Hf₂LaNaSe₆ (Amm2)
functional: MACE-MPA-0 (machine-learned potential)
volume: 28 Å³/atom

Cd2SeTe (R3m), +1% biaxial strain in the (0001) plane
functional: PBEsol
energy relative to the unstrained cell: 1.241 meV/atom
mean in-plane stress, positive in tension: 0.761 GPa

CoTiF6 (Fm-3m)
functional: PBEsol
remark: not the ground state
volume: 14 Å³/atom

TiNbSr₂O₆ (P4/mmm), +0.75% shear deformation between [110] and [001]
functional: PBE
mean distance to the nearest neighbour: 2.146 Å
shortest distance from Sr to its first shell of neighbours: 2.738 Å
longest distance from Sr to its first shell of neighbours: 2.932 Å

ordered Cd₀.₈₇₅Mg₀.₁₂₅Se (P3m1)
functional: LDA
electron effective mass: 0.06 m_e

Al₆NbTi (Cmmm)
functional: optB88-vdW
density of states within about 0.2 eV of the Fermi level: 0.332 states/eV per atom

SnMgS₂ (P4mm)
functional: MS2
remark: doubtful
hole mass (harmonic mean over directions): 0.349 m_e

PbZn2PAs (P4mm)
functional: PBEsol
volume: 23 Å³/atom

hcp Ti, biaxially strained by +1.6% in the (0001) plane
functional: GFN1-xTB (tight binding)
volume: 19 Å³/atom
observed: unstrained Ti (P63/mmc): volume = 17.66 Å³/atom (diffraction)

Al2AsSbO8 (P222)
functional: PBE+D3(BJ)
electron effective mass: 0.50 m_e

MnCdS₂ (R3̄m)
functional: MACE-MPA-0 (machine-learned potential)
volume: 19 Å³/atom

Ba3HfSn2O9 (P4/mmm), -1% biaxial strain in the (001) plane
functional: r2SCAN
energy relative to the unstrained cell: 3.475 meV/atom
mean in-plane stress, positive in tension: -3.654 GPa

ordered Ge₀.₅Si₀.₅O₂ (F4̄3m)
functional: PBEsol
density: 2.412 g/cm³
mean distance to the nearest neighbour: 1.628 Å
lattice constant a: 7.684 Å
mean distance from the Ge site to its 4 nearest neighbours: 1.716 Å

orthorhombic PbCsBr₃
functional: r2SCAN
volume: 38 Å³/atom
observed: volume = 39.66 Å³/atom (293 K, diffraction)

ordered Cd₀.₇₅Zn₀.₂₅S (P3m1), +2.4% biaxial strain in (0001), no Poisson relaxation
functional: PBE
hole mass (harmonic mean over directions): 0.332 m_e
energy relative to the unstrained cell: 10.60 meV/atom
mean in-plane stress, positive in tension: 2.680 GPa

ilmenite-type MnNiO3 (R-3), +1.5% uniaxial strain along [1-100]
functional: PET-OMat-S (machine-learned potential)
remark: not the ground state
volume: 10 Å³/atom